DFT results

## V$_{4}$SiB$_{4}$ [Immm]
DFT-PBE results
density ρ: 5.39 g/cm3
ΔE vs. competing phases: 96 meV atom⁻¹
cohesive energy of the solid: 6.36 eV per atom
electronic density of states at the Fermi level N(E$_{F}$): 0.82 per eV per atom

## LuBiF6 [Pmn21]
DFT-r2SCAN results
E$_{form}$: -3.50 eV per atom

## ZnCaH$_{4}$ [Cmcm]
DFT-r2SCAN results
E$_{form}$: -0.35 eV per atom

## SmZn5 [P6/mmm]
DFT-PBE results
volume: 17.5 Å^3/atom
expt.: volume 17.68 Å³/atom (diffraction)

## bismuth scandate (BiScO$_{3}$) [R3c]
PBEsol, at 300 K with vibrations results
vibrationally corrected PBEsol equilibrium volume at 300 K: 13.61 Å^3/atom
expt.: BiScO3 (C2): volume 13.73 Å³/atom (diffraction)

## Zn$_{2}$KAs$_{2}$ [P-3m1]
DFT-r2SCAN results
modulus of rigidity: 9 GPa
Young modulus: 26 GPa

## CuPb$_{5}$F$_{12}$ [Amm2]
DFT-r2SCAN results
largest site-resolved magnetic moment: 0.75 μB
saturation magnetic polarisation J$_{s}$: 0.00 T
energetic preference for ferromagnetism over the lowest-lying alternative ordering: -5 meV per magnetic atom

## MnZnS$_{2}$ [I-42d]
DFT-r2SCAN results
largest site-resolved magnetic moment: 4.13 μB
saturation magnetic polarisation J$_{s}$: 0.00 T
energetic preference for ferromagnetism over the lowest-lying alternative ordering: -114 meV per magnetic atom